Simulation summary

## hexagonal W3MoO8 (P-6m2)
rVV10 results
mean atomic volume: 11.7 Å³ per atom

## cubic LaAlO3 (Pm-3m), biaxially strained by +1.5% in the (110) plane
PW91 results
calculated smallest direct gap: 3.312 eV
experiment: unstrained LaAlO3 (R-3c): band gap 5.6 eV (single crystal, optical measurement)

## GeSiO4 (Fmmm), at 6 GPa
MACE-MPA-0 (machine-learned potential) results
mean atomic volume: 18.7 Å³ per atom

## monoclinic Li2TaNbO6 (C2/c)
DFT-PBE results
remark: doubtful
electron effective mass: 3.07 m₀